DFT results

Q: What does r²SCAN give for Fe$_{31}$Ge (space group Fm$\bar{3}$m, cubic)?
A: The calculated band gap is 0.00 eV.

Task: estimate the r²SCAN result for Ta2Mo2O11 (space group R-3m).
Answer: electronic permittivity 4.15

Task: estimate the r2SCAN+rVV10 result for SrSn2 (space group P-3m1).
Answer: formation energy -0.62 eV/atom

Q: What does r²SCAN give for β-AsRh$_2$?
A: The formation energy is -0.42 eV/atom.

Q: What does r²SCAN give for KYMnWO6 (space group P2_1, #4)?
A: The net magnetic moment is 0.00 μB/atom.

Task: estimate the the study of a defect (r2SCAN, against HSE06's band edges) result for interstitial Ne in Zn4Se3S (space group R3m).
Answer: defect's formation energy in mid-gap, under the growth that favours it 1.36 eV and interstitial's formation energy in mid-gap, from its element 1.36 eV

Q: What does r2SCAN+rVV10 give for the Br$_3$InMg(001) surface (space group Pnma, orthorhombic)?
A: The ionization energy is 5.76 eV.

Q: What does r²SCAN give for the B$_2$Ca$_3$Pd$_7$(10$\bar{1}$4) surface (space group R$\bar{3}$m, rhombohedral)?
A: The surface energy is 1.25 J/m2.

Q: What does G0W0 from r2SCAN (with r2SCAN's spin-orbit coupling added) give for Li$_2$Pb$_2$S$_3$ (space group R$\bar{3}$m, rhombohedral)?
A: The calculated least direct gap by G0W0 with spin-orbit coupling is 1.59 eV and the calculated excess of the least direct gap over the band gap by G0W0 with spin-orbit coupling is 0.00 eV.

Q: What does the study of adsorption in HSE06+D4 (starting from r2SCAN+rVV10's structures) give for the GeSe$_6$Si$_2$(110) surface (space group Ibam, orthorhombic) (slab: large)?
A: The adsorption energy of CO by HSE06+D4 is -0.16 eV.

Task: estimate the band alignment in G0W0 (on r2SCAN's bands) result for the (010) surface of CaBiO3 (space group P21/c) (remark: about 0.6 eV less on a face of like energy; the crystal distorts in a learned potential).
Answer: limiting margin for splitting neutral water by G0W0 at the most stable face 0.19 eV

Task: estimate the r²SCAN result for the HoOs$_2$(0001) surface (space group P6$_3$/mmc, hexagonal).
Answer: surface energy 2.29 J/m2

Q: What does B3LYP give for C$_3$Si$_{28}$V (space group I$\bar{4}$3m, cubic)?
A: The volume is 18.6 Å³/atom.

Q: What does r2SCAN0 give for beta-yttrium disilicate (space group C2/m, monoclinic)?
A: The volume is 12.9 Å³/atom.
Experimentally, Y2Si2O7 (C2/m) has a volume of 12.92 Å³/atom (280 K, diffraction).

Task: estimate the r²SCAN result for the Al$_2$PdSr$_2$(310) surface (space group C2/c, monoclinic).
Answer: work function 3.12 eV

Q: What does r²SCAN give for N$_{40}$PtSi$_{29}$ (space group P1, triclinic)?
A: The volume is 10.5 Å³/atom.

Q: What does HSE give for BrClLi$_2$ (space group P4/mmm, tetragonal)?
A: The calculated band gap is 6.84 eV.

Task: estimate the HSE result for C$_2$K$_2$Pd (space group P$\bar{3}$m1, trigonal).
Answer: calculated band gap 2.27 eV
Experimentally, it has an optical gap of 2.55 eV (at the absorption edge's inflection point, at an unstated temperature, by diffuse reflectance, on a powder).

Q: What does RPA, on RPBE's structures give for the fcc rhodium(111) surface (sites: 1)?
A: The adsorption energy of S in the RPA is -2.21 eV.

Q: What does r²SCAN give for Be$_2$Ge$_4$Tb$_3$ (space group C2/m, monoclinic)?
A: The bulk modulus is 96 GPa.

Task: estimate the HSE result for BeCdS$_2$ (space group Pna2$_1$, orthorhombic).
Answer: calculated band gap 3.61 eV

Q: What does r2SCAN, against HSE06's band edges give for interstitial Cd in Cu2Al2TeS3 (space group C2)?
A: The defect's donor level, below the conduction-band bottom is 1.15 eV and the defect's deepest level, from the nearer band edge is 1.15 eV.

Q: What does r²SCAN give for AlBa$_2$Ga (space group Cmcm, orthorhombic)?
A: The volume is 31.5 Å³/atom.

Q: What does r²SCAN give for the K$_6$PdSi$_2$(01$\bar{1}$5) surface (space group R$\bar{3}$m, rhombohedral)?
A: The surface energy is 0.25 J/m2.